| compound | space group | system | method | volume [Å³ per atom] | measured |
|---|---|---|---|---|---|
| GaN<sub>3</sub>Sc<sub>2</sub> | #12 | - | DFT (PBE) | 11 | - |
| Ge<sub>2</sub>Se<sub>3</sub>Sn<sub>4</sub>Te<sub>3</sub> | #156 | - | DFT (PBEsol) | 27 | - |
| monoclinic HfO<sub>2</sub> | #14 | at 2.5 gigapascals | DFT (PBEsol) | 11 | HfO2 (P21/c) at ambient pressure: volume 11.53 Å³/atom (diffraction) |
| CuNiRh | #107 | +1% isotropic strain within the (001) plane | PET-OMat-S (machine-learned potential) | 12 | - |